Simulation summary

Within DFT-PBE, β-Ge3N4 (P63/m) (-0.8% uniaxial strain along [0001]) is found to have a mean strain normal to the load axis of 0.159 %. Within DFT-PBEsol, V2CaBaO6 (P4/mmm) is found to have a density of electronic states g(E) within roughly 0.2 eV on either side of the Fermi level of 0.324 states/eV per atom and a degree of spin polarisation around E_F of 9.06 %. Within DFT-PBE, LiNiP (P4/nmm) (on the lattice of LiBeP) is found to have a density of electronic states g(E) within roughly 0.2 eV on either side of the Fermi level of 0.713 states/eV per atom. RbNa2S3 (Amm2) was studied in HSE06@PBE, where its calculated smallest valence-to-conduction band gap at the same k-point equals 2.643 eV. AlInO3 (R3c) (+4.5% equibiaxial strain in (0001)) was studied in SevenNet-l3i5 (machine-learned potential), where its volume equals 11 A^3/atom. Within DFT-PBE, GaSc5N6 (C2/m) is found to have a directionally averaged hole effective mass (harmonic mean) of 0.433 m_e. Within PET-OMAD-S (machine-learned potential), 3R-MoS2 (remark: doubtful: it includes the strain energy of another functional's geometry) is found to have an E_f of -1.0 eV atom⁻¹. Experiment gives MoS2 (molybdenite, C7, P63/mmc) a formation enthalpy of -276.1 kJ/mol (298.15 K). Within PBE+D3(BJ), Nb2S3Te (P3m1) is found to have a calculated bandgap energy of 0.0 eV. WV2O8 (Cm) was studied in PBE+U, where its unit-cell edge length a equals 19.44 angstrom, its unit-cell parameter b equals 3.772 angstrom, its c equals 3.997 angstrom and its interaxial angle β in the conventional cell equals 90.10 deg. In2YN3 (P-3m1) was studied in DFT-PBEsol, where its volume equals 13 A^3/atom. hexagonal Na3Sb (P63/mmc) (+1.5% biaxial strain in the (0001) plane) was studied in PBE+D3(BJ), where its volume equals 29 A^3/atom. In experiments on unstrained Na3Sb (P63/mmc), the volume is 29.48 Å³/atom (diffraction). Within DFT-PBE, nitratine (NaNO3) is found to have a calculated bandgap energy of 3.0 eV. SnZrBa2O6 (P4/mmm) was studied in DFT-PBE, where its volume equals 15 A^3/atom. Within AM05, Hf2Zr2N3 (R3m) is found to have a density of electronic states g(E) within roughly 0.2 eV on either side of the Fermi level of 0.641 states/eV per atom. Within DFT-PBEsol, ZnCd2SeTe2 (P3m1) is found to have a volume of 30 A^3/atom. Zn4CdCaO6 (Cm) was studied in SevenNet-l3i5 (machine-learned potential), where its bulk elastic modulus equals 108 GPa. Within DFT-PBEsol, Al2InScO6 (P-3m1) (under 3 GPa) is found to have a lowest ω_opt(Γ) (< 0 if imaginary) of 111.1 cm-1 and a mean electronic dielectric constant ε_∞ of 4.005. Within r2SCAN+D3(BJ), As4SeO (Pc) (at 3 GPa) is found to have a density of electronic states g(E) within roughly 0.4 eV on either side of the Fermi level of 0.292 states/eV per atom. H2O (P42nm) (+3.6% uniaxial strain along [001], other dimensions held) was studied in rev-vdW-DF2, where its directionally averaged hole effective mass (harmonic mean) equals 2.468 m_e, its E_strain equals 0.247 meV/atom and its tension-positive uniaxial stress equals 1.228 GPa. Ga2NSb (R3m) was studied in PET-MAD-S 1.6 (machine-learned potential), where its volume equals 19 A^3/atom. BeSeO4 (I-4) (on the lattice of BeSO4) was studied in DFT (LDA) (remark: doubtful), where its directionally averaged hole effective mass (harmonic mean) equals 2.481 m_e. CuAgCl2 (P3m1) (+1.2% equibiaxial strain in (0001)) was studied in DFT (r2SCAN), where its directionally averaged hole effective mass (harmonic mean) equals 1.202 m_e. Within PBE+D3(BJ), Sn2GeSiO8 (Pm) is found to have a calculated smallest valence-to-conduction band gap at the same k-point of 1.097 eV. cubic perovskite HfPbO3 was studied in rSCAN (remark: doubtful), where its directionally averaged hole effective mass (harmonic mean) equals 1.614 m_e. ZrHfCo4Si4 (C2/m) (+2% equibiaxial strain in (100)) was studied in DFT-PBE, where its density of electronic states g(E) within roughly 0.2 eV on either side of the Fermi level equals 0.644 states/eV per atom, its E_strain equals 10.45 meV/atom and its mean in-plane stress σ_∥ (positive = tensile) equals 5.785 GPa. Within WC, ZrHf3O8 (P-42m) is found to have a calculated smallest valence-to-conduction band gap at the same k-point of 4.451 eV. Within DFT-PBEsol, rock salt TiN (Fm-3m) is found to have a unit-cell edge length a of 4.206 angstrom, a mass density of 5.522 g cm⁻³ and an avg. NN distance r_NN of 2.103 angstrom. In the lab, TiN (Fm-3m) shows a = 4.23 Å and a density of 5.43 g/cm³ (face-centred cubic). Within DFT-PBEsol, rock salt RbBr is found to have a directionally averaged hole effective mass (harmonic mean) of 1.290 m_e. AlGaN2 (P3m1) (under 0.5 GPa) was studied in HSE06@PBE, where its calculated smallest valence-to-conduction band gap at the same k-point equals 3.993 eV. Within DFT-PBEsol, Re3Mo (I4/mmm) is found to have a mass density of 18.34 g cm⁻³, an avg. NN distance r_NN of 2.757 angstrom, a unit-cell edge length a of 3.899 angstrom, a c of 7.797 angstrom and a smallest separation between any molybdenum atom and another atom of 2.757 angstrom. Within DFT (r2SCAN), B3 ZnO (-1.5% equibiaxial strain in (111)) (remark: doubtful; without LO-TO splitting) is found to have an ω_max(Γ) of 414 cm-1. Measurements on ZnO (P63mc) find a highest zone-centre phonon of 552 cm⁻¹ (the silent B1 mode, at 10 K, by inelastic neutron scattering, on a single crystal). VTa3S10 (P4mm) (under 3 GPa) was studied in vdW-DF-cx, where its density of electronic states g(E) within roughly 0.4 eV on either side of the Fermi level equals 0.494 states/eV per atom and its degree of spin polarisation around E_F equals 6.97 %.